Simulation summary

crystal	symmetry	case	functional	cell volume per atom [A^3/atom]	experiment
L10 TiRh	-	-3% uniaxial strain along [001]	DFT-LDA	14	unstrained TiRh (P4/mmm): volume 14.60 Å³/atom (diffraction)
TaNbReS6	Cm	-	rev-vdW-DF2	19	-
Bi3SbO2S4	Cm, No. 8	at 1.5 GPa	SevenNet-l3i5 (machine-learned potential)	22	-
Cd6TeS5	P31m, No. 157	-	Stillinger-Weber (force field)	26	-
Ni2AgIr4	Imm2, No. 44	-	r²SCAN	14	-
MoNi5	P-62m, No. 189	at 5 GPa	r²SCAN	11	-
wolframite-type scandium tantalate	-	-	r²SCAN	12	-
ordered Zr0.75Ti0.25Se2	P-43m, No. 215	-	r2SCAN-L	24	-